[HSE06@PBE] trigonal ZnPbSSe [P3m1]: calculated band gap Eg = 1.37 eV
[BLYP] hexagonal Pd6Ge2Si [P-6] (remark: doubtful: it includes the strain energy of another functional's geometry): heat of formation = -0.38 eV atom⁻¹
[PET-OMat-S (machine-learned potential)] orthorhombic TiHf2VO8 [Pmmm]: K0 = 216 GPa
[PBE] orthorhombic LiAgB2C2 [Imm2] (remark: doubtful: it includes the strain energy of another functional's geometry): heat of formation = 0.04 eV atom⁻¹
[r2SCAN] rhombohedral PtCu6 [R-3m], at 10 GPa: volume change = -4.902 %
[PBE] cubic TlPbI3 [Pm-3m]: Voigt-Reuss-Hill Poisson ratio ν_VRH = 0.337
[PBEsol] monoclinic PbSi3C2Ge2 [Cm]: electronic density of states near the Fermi level (within about 0.2 eV) = 0.255 states/eV per atom
[PBEsol] trigonal Pb3CGe2 [P3m1]: heat of formation = 0.82 eV atom⁻¹
[PET-OMat-S (machine-learned potential)] trigonal Ni2Ge3 [P-3m1]: V/N = 15.0 A^3/atom
[WC] tetragonal PbTiO3 [P4mm], +3% biaxial strain in the (110) plane, other dimensions held: calculated band gap Eg = 1.75 eV
[PBEsol] tetragonal ordered PbZr0.5Ti0.5O3 [I4/m], +0.8% biaxial strain in the (001) plane: a = 5.700 Å, cell parameter along the c axis = 8.070 Å, density = 8.227 g/cm^3, nearest-neighbor distance averaged over all atoms = 2.114 Å, shortest Zr–neighbor distance in the first coordination shell = 2.080 Å, distance from zirconium to the furthest atom in its first coordination sphere = 2.100 Å
[LDA] CsCl-type TiCo (remark: doubtful): V/N = 12.2 A^3/atom
[MACE-MPA-0 (machine-learned potential)] orthorhombic ordered K0.5Na0.5Ta0.5Nb0.5O3 [Pmmm], -2.4% biaxial strain in the (100) plane, other dimensions held: strain-induced change in total energy = 22.79 meV atom⁻¹, average in-plane stress (tensile positive) = -12.53 GPa
[LDA] shandite-type Rh3Pb2S2: V/N = 18.3 A^3/atom
[PBEsol] monoclinic In2GaAl3N6 [Cm], -2.25% biaxial strain in the (001) plane: V/N = 11.8 A^3/atom
[SevenNet-0+D3(BJ) (machine-learned potential)] triclinic ordered Sb2Se0.5Te2.5 [P1], +0.5% biaxial strain in the (010) plane: V/N = 30.6 A^3/atom
[PBE+D3(BJ)] In3GaS4 [Cm], on the lattice of In3GaSe4: me* = 0.14 m_e
[PBE] HfO2 [P42/nmc]: K0 = 184 GPa; vs experimental value: HfO2 (PbCl2 type, Pnma): bulk modulus 340 GPa
[PBEsol] tetragonal Sn3Al [P4/mmm], on the lattice of In3Al (remark: doubtful): avg. Fermi velocity vF = 10.15 10⁵ m/s
[WC] trigonal ordered Cd0.25Zn0.75S [P3m1], +3% biaxial strain in the (0001) plane: calculated band gap Eg = 1.40 eV; vs experimental value: Cd0.25Zn0.75S (alloy, P63mc): band gap 3.2 eV (film, optical absorption)
[PBEsol] monoclinic ordered Sn0.25Si0.75O2 [C2/m]: shortest Si–neighbor distance in the first coordination shell = 1.764 Å, distance from silicon to the furthest atom in its first coordination sphere = 1.882 Å
[PBE] tetragonal In2PN [P-4m2] (remark: without LO-TO splitting): ω_max(Γ) = 416 1/cm
[EAM (force field)] rhombohedral AgCuAl2 [R3m] (remark: without LO-TO splitting): ω_max(Γ) = 287 1/cm
[CHGNet 0.3.0 (machine-learned potential)] monoclinic Hf3VO8 [C2/m], +1% uniaxial strain along [010]: strain-induced change in total energy = 0.930 meV atom⁻¹, applied uniaxial stress (σ > 0 for tension) = 2.474 GPa
[r2SCAN+rVV10] trigonal TaWS3Se [P3m1]: electronic density of states near the Fermi level (within about 0.2 eV) = 0.389 states/eV per atom
[PBE] half-Heusler ScAuSn [F-43m]: arithmetic mean of the Voigt and Reuss shear moduli = 43.84 GPa, polycrystalline Young's modulus (Hill) = 113.2 GPa, elastic constant C11 = 132.8 GPa, elastic constant C12 = 68.69 GPa, elastic constant C44 = 54.09 GPa
[rVV10] rhombohedral Ti2Si4C5 [R-3m]: V/N = 11.0 A^3/atom
[PBE+D3(BJ)] monoclinic ordered InSbSe0.5Te2.5 [Cm]: a = 19.59 Å, lattice parameter b = 4.225 Å, cell parameter along the c axis = 7.284 Å, density = 6.612 g/cm^3, nearest-neighbor distance averaged over all atoms = 2.915 Å, conventional unit cell angle β = 97.49 deg
[r2SCAN] chalcopyrite CuGaSe2 [I-42d], -0.8% biaxial strain in the (001) plane: calculated smallest valence-to-conduction band gap at the same k-point = 0.564 eV; vs experimental value: unstrained CuGaSe2 (chalcopyrite, I-42d): band gap 1.67 eV
[PBE] Ca2RuTaO6 [I4/m]: electronic density of states near the Fermi level (within about 0.2 eV) = 0.396 states/eV per atom, spin polarization ratio near the Fermi energy = -93.45 %, maximum site-projected spin moment = 0.583 μ_B
[PBE+D3(BJ)] MoSeTe [P-6m2]: calculated band gap Eg = 0.59 eV
[PBEsol] wurtzite CdS [P6_3mc] (remark: doubtful): direction-averaged optical dielectric constant = 6.263, n∞ (orientational average) = 2.503; vs experimental value: electronic permittivity 5.23, refractive index 2.529 (wurtzite)